Computed values

Experiment gives Si0.2Ge0.8 (hexagonal (lonsdaleite, 2H) random alloy, P63/mmc) a band gap of 0.57 eV (nanostructure, 4 K, photoluminescence). Calculations on the (100) surface of Ge4Si (C2/m) (17.2 Å film, hydrogen-capped) with HSE06@PBE yield a computed smallest direct gap of 1.487 eV.
When bulk InSe (rhombohedral, R3m) is measured, the smallest direct gap is 1.35 eV. Calculations on a sheet of γ-InSe (R3m) (2 layers) with r²SCAN+D3(BJ) yield a computed smallest direct gap of 1.470 eV.
In the lab, bulk ZnS (2H, P63mc) shows a band gap of 3.91 eV (2 K, gap at Gamma). With PBE0@PBE, we obtain for the (10-10) facet of 2H-ZnS (film 13.3 angstroms in thickness) a computed smallest direct gap of 4.054 eV.
In experiments on Al0.5In0.5N (alloy, wurtzite, P63mc), the optical gap is 2.56 eV (film, sputtered on sapphire, degenerate n-type 10^20-10^21 cm-3, Burstein-Moss shifted). With HSE06@PBE, we obtain for the (100) facet of InAlN2 (Pmn21) (film 6.6 angstroms in thickness) a computed smallest direct gap of 2.422 eV.
In the lab, bulk ScN (rock-salt, Fm-3m) shows a smallest direct gap of 2.1 eV. With HSE03, we obtain for the (11-20) facet of h-ScN (film 5.5 angstroms in thickness) a computed smallest direct gap of 1.679 eV.
With HSE06@PBE, we obtain for the (010) facet of Be3Zn3S4Se2 (Cm) (film 5.6 angstroms in thickness) a computed smallest direct gap of 3.344 eV.
Calculations on KLaC2O6 (Pmn21) with PBE+D3(BJ) yield a computed smallest direct gap of 4.053 eV.
With HSE06@PBE, we obtain for Cd2ZnTe3 (Imm2) a computed smallest direct gap of 1.626 eV.
When bulk CdSe (zincblende, F-43m) is measured, the band gap is 1.7 eV (300 K). Calculations on the (110) facet of zinc-blende CdSe (film 10.8 angstroms in thickness) with HSE06@PBE yield a computed smallest direct gap of 2.009 eV.
With HSE06, we obtain for the (11-20) facet of HgTiN2 (P3m1) (film 5.1 angstroms in thickness) a computed smallest direct gap of 2.557 eV.
With HSE03, we obtain for SnF2 (P41212) a computed smallest direct gap of 4.704 eV.
With PBE, we obtain for SiGe (P-6m2) a computed smallest direct gap of 0.508 eV.
Calculations on a two-dimensional crystal of Mo2TeS3 (Cm) (1L) with vdW-DF yield a computed smallest direct gap of 1.542 eV.
Calculations on Al4P2AsSb (R3m) with r2SCAN yield a computed smallest direct gap of 1.155 eV.
In experiments on ScCuO2 (3-layer polytype, R-3m), the optical gap is 3.88 eV (powder, UV-vis absorption spectra). With HSE06, we obtain for 2H-ScCuO2 a computed smallest direct gap of 3.842 eV.
Calculations on a sheet of Hf2S2SeTe (Pm) (2 layers) with r2SCAN yield a computed smallest direct gap of 0.384 eV.
With LDA (VWN)+SOC, we obtain for a sheet of 1T-HfS2 (P-3m1) (4 layers) a computed smallest direct gap of 1.683 eV.
Calculations on the (11-20) surface of CdHgSeTe (R3m) (8.9 Å film) with PBE+D3 yield a computed smallest direct gap of 0.820 eV.
With PBE0@PBE, we obtain for Sn3Ge5S4Se4 (Pm) a computed smallest direct gap of 2.006 eV.
Experimentally, WSSe (alloy, P63/mmc) has an optical gap of 1.77 eV (1 layer, micro-photoluminescence peak). With MS2, we obtain for WSSe (P3m1) a computed smallest direct gap of 1.129 eV.
Measurements on bulk Si3N4 (γ, spinel, Fd-3m) find a band gap of 5.05 eV (direct). With RPBE, we obtain for the (0001) facet of beta-Si3N4 (film 5.9 angstroms in thickness) a computed smallest direct gap of 2.268 eV.
Experiment gives bulk Si (Fd-3m) a smallest direct gap of 3.43 eV (0 K, at zone centre). With HSE06, we obtain for the (11-20) surface of hexagonal diamond Si (P63/mmc) (7.6 Å film, hydrogen-capped) a computed smallest direct gap of 2.613 eV.
With HSE06@PBE, we obtain for the (010) facet of AlB3N2P2 (Cm) (film 4.6 angstroms in thickness) a computed smallest direct gap of 1.407 eV.
Calculations on AlOCl (Pmmn) with HSE06@PBE yield a computed smallest direct gap of 7.623 eV.
With PBE0@PBE, we obtain for the (010) facet of InI (Cmcm) (film 6.2 angstroms in thickness) a computed smallest direct gap of 3.297 eV.
In the lab, bulk HfO2 (phase not stated) shows a smallest direct gap of 5.9 eV. Calculations on the (100) facet of HfO2 (P42/nmc) (film 3.5 angstroms in thickness) with PBE yield a computed smallest direct gap of 4.058 eV.
With PBE+D4, we obtain for a two-dimensional crystal of Ga4TeSe2S (P2/m) (2L) a computed smallest direct gap of 1.381 eV.
With HSE06@PBE, we obtain for the (11-20) facet of Mg2ZnS3 (P-3m1) (film 9.1 angstroms in thickness) a computed smallest direct gap of 2.048 eV.
Experiment gives Ga2S3 (Cc) a band gap of 3.2 eV. Calculations on α′-Ga2S3 (Cc) with HSE06@PBE yield a computed smallest direct gap of 2.601 eV.
Experiment gives bulk In2S3 (β, tetragonal, spinel type, I41/amd) a smallest direct gap of 2.03 eV. With HSE06@PBE, we obtain for the (10-11) facet of corundum-type In2S3 (film 5.5 angstroms in thickness) a computed smallest direct gap of 2.409 eV.
With HSE06@PBE, we obtain for a (110) slab of InP (t ≈ 8 Å, outermost P atoms replaced with Sb) a computed smallest direct gap of 1.200 eV.
Calculations on a two-dimensional crystal of MoSSe (P-3m1) (2L) with r²SCAN+rVV10 yield a computed smallest direct gap of 1.728 eV.